{"formula": "O2Si", "sg": "C2, monoclinic", "case": "-3% [010] uniaxial strain", "xc": "PBE+D3(BJ)", "computed band gap [eV]": 5.8, "experiment": "unstrained O2Si (phase not stated): band gap 9.0 eV (300 K)"}
{"formula": "Nb4P5Ta", "sg": "P-6m2, hexagonal", "case": "+1% isotropic strain within the (0001) plane", "xc": "PBEsol", "computed band gap [eV]": 0.0}
{"formula": "Ga2AsBi", "sg": "P-4m2", "case": "at 2 GPa", "xc": "LDA (VWN)", "computed band gap [eV]": 0.0}
{"formula": "O2Ti(B)", "sg": "C2/m, monoclinic", "xc": "PBE", "computed band gap [eV]": 2.8, "experiment": "band gap 3.0 eV (TiO2 (B), n-type)"}
{"formula": "GaIn3Te4", "sg": "P3m1, trigonal", "case": "-3% isotropic strain within the (0001) plane", "xc": "HSE06@PBE", "computed band gap [eV]": 1.2}
{"formula": "AsIMo", "sg": "Pnma, orthorhombic", "case": "under 4 GPa pressure", "xc": "r2SCAN+rVV10", "computed band gap [eV]": 0.0}
{"formula": "NiO3Zn2", "sg": "P-3m1, trigonal", "xc": "HSEsol", "computed band gap [eV]": 2.7}
{"formula": "FeMo2", "sg": "Fmmm, orthorhombic", "case": "+3% [001] uniaxial strain", "xc": "PBE", "computed band gap [eV]": 0.0}
{"formula": "ZrO2", "sg": "P42/nmc", "xc": "HSE06@PBE", "computed band gap [eV]": 6.1, "experiment": "band gap 5.8 eV (tetragonal)"}
{"formula": "Li3O4P", "sg": "Pnma, orthorhombic", "xc": "HSE06@PBE", "computed band gap [eV]": 7.8, "experiment": "optical gap 8.37 eV (single crystal, 78 K, optical absorption edge at K = 100 cm-1)"}
{"formula": "cubic NSc", "xc": "HSE06", "computed band gap [eV]": 0.9, "experiment": "band gap 1.2 eV (rock salt, ARPES)"}
{"formula": "LiNaTe2", "sg": "P6_3/mmc, hexagonal", "case": "-1.5% isotropic strain within the (0001) plane", "xc": "PBE", "computed band gap [eV]": 0.0}
{"formula": "HfWO4", "sg": "Pc", "case": "+3% uniaxial strain along [001]", "xc": "PW91", "computed band gap [eV]": 0.0}
{"formula": "CdZn3O4", "sg": "Cm", "case": "P1 order with 46% unlike pairs", "xc": "HSE06@PBE", "computed band gap [eV]": 2.0, "experiment": "CdZn3O4 (alloy, P63mc): band gap 2.46 eV (film, near-band-edge luminescence)"}
{"formula": "FeAsS", "sg": "P21/c", "case": "+4.5% shear strain between [100] and [010]", "xc": "PBEsol", "computed band gap [eV]": 0.8, "experiment": "unstrained FeAsS (P21/c): band gap 0.78 eV"}
{"formula": "Ir5B4", "sg": "P63/mmc", "case": "+3% biaxial strain in the (0001) plane", "xc": "PBEsol", "computed band gap [eV]": 0.0}
{"formula": "AsGaInP", "sg": "P3m1, trigonal", "xc": "SCAN", "computed band gap [eV]": 0.6}
{"formula": "LiGaS2", "sg": "P21", "case": "+2.4% uniaxial strain along [100]", "xc": "HSE06@PBE", "computed band gap [eV]": 3.4, "experiment": "unstrained LiGaS2 (Pna21): band gap 4.15 eV"}
{"formula": "GeO2", "sg": "I4_1/amd, tetragonal", "xc": "GW (G₀W₀@PBEsol)", "computed band gap [eV]": 4.1, "experiment": "GeO2 (rutile, P42/mnm): band gap 4.68 eV"}
{"formula": "PtSe", "sg": "Fm-3m, cubic", "xc": "PBEsol", "computed band gap [eV]": 0.0}
{"formula": "YGe2SbTe5", "sg": "P3m1", "xc": "HSE03", "computed band gap [eV]": 0.7}
{"formula": "Ni10SrZr", "sg": "P6/mmm, hexagonal", "xc": "PBEsol", "computed band gap [eV]": 0.0}
{"formula": "dhcp Pd", "sg": "P63/mmc", "xc": "LDA (VWN)", "computed band gap [eV]": 0.0, "experiment": "Pd (Fm-3m): band gap 0 eV (a metal, no gap)"}
{"formula": "AlN4Sc2Y", "sg": "I4/mmm, tetragonal", "case": "-3.6% [001] uniaxial strain", "xc": "vdW-DF", "computed band gap [eV]": 0.4}
{"formula": "As2Mo", "sg": "C2/m, monoclinic", "xc": "HSE06", "computed band gap [eV]": 0.0, "experiment": "band gap 0 eV (a metal, no gap)"}
{"formula": "AlGaLa2O6", "sg": "I4/m, tetragonal", "xc": "PBEsol", "computed band gap [eV]": 3.5}
{"formula": "CHfN4Ti4", "sg": "R3m, rhombohedral", "case": "-2.25% isotropic strain within the (0001) plane", "xc": "r2SCAN+SOC", "computed band gap [eV]": 0.0}
{"formula": "O4ScTa", "sg": "P-4m2, tetragonal", "xc": "GW (G₀W₀@PBE)", "computed band gap [eV]": 3.8}
{"formula": "Al3P2As", "sg": "P3m1", "xc": "HSE06@PBE", "computed band gap [eV]": 2.1}
{"formula": "CdHg4Se5", "sg": "I-4m2, tetragonal", "xc": "PBE", "computed band gap [eV]": 0.0}
{"formula": "Co9Mo", "sg": "P-6m2, hexagonal", "xc": "PBEsol", "computed band gap [eV]": 0.0}
{"formula": "WTeO6", "sg": "P4mm", "xc": "HSE06@PBE", "computed band gap [eV]": 2.0}